Calculated properties

At the DFT-PBEsol level, rhombohedral Ge5SiN8 (space group No. 166) (biaxially strained by +2% in the (0001) plane) shows a mean atomic volume of 10.0 Å3/atom.
At the SevenNet-l3i5 (machine-learned potential) level, orthorhombic Sc3Hf2N3O4 (space group No. 71) shows a mean atomic volume of 13.2 Å3/atom.
According to GLLB-SC, rhombohedral Li2NbAsO6 (space group No. 146) has a calculated direct band gap of 5.416 eV.
According to PET-OMAD-S (machine-learned potential), tetragonal Sr2ZrTiO6 (space group No. 124) (biaxially strained by +2% in the (001) plane) has an E(ε) − E(0) of 9.059 meV/atom and an average in-plane stress (tensile positive) of 5.547 GPa.
According to rVV10, Ga2B2N3As (space group Pmm2) (on the lattice of Al2B2N3As) (remark: without LO-TO splitting) has an ω_max(Γ) of 1104 cm^-1.
According to GLLB-SC, monoclinic lithium metaborate (uniaxial strain ε = -2.25% along [001]) has a calculated direct band gap of 9.812 eV. Experimentally, unstrained LiBO2 (P21/c) has an optical gap of 7.56 eV (vacuum-UV transmission cutoff).
At the DFT-PBEsol level, orthorhombic CrFePtPd (space group No. 25) shows a theoretical density of 12.68 g/cm3, a nearest-neighbor distance averaged over all atoms of 2.651 Å, a lattice constant a of 2.698 Å, a b-axis lattice constant of 3.720 Å, a lattice parameter c of 5.343 Å and a Pd-site bond length averaged over the 12 nearest neighbours of 2.671 Å.
According to PBE0@PBE, cubic Sr2HfSnO6 (space group No. 225) has a calculated electronic band gap of 6.21 eV.
At the DFT-PBE level, cubic zinc arsenide (space group No. 224) (remark: doubtful) shows an electronic DOS in a window of about ±0.2 eV centered on the Fermi energy of 0.165 states/eV per atom.
According to RPBE, HfNbCN (space group P2/m) has an electronic DOS in a window of about ±0.4 eV centered on the Fermi energy of 0.324 states/eV per atom.
At the PBE0@PBE level, orthorhombic K2Ca2Cl5Br (space group No. 65) shows a calculated direct band gap of 6.505 eV.
According to DFT-PBE, CdCo2SiO6 (space group P-3m1) has an electronic DOS in a window of about ±0.2 eV centered on the Fermi energy of 0.478 states/eV per atom.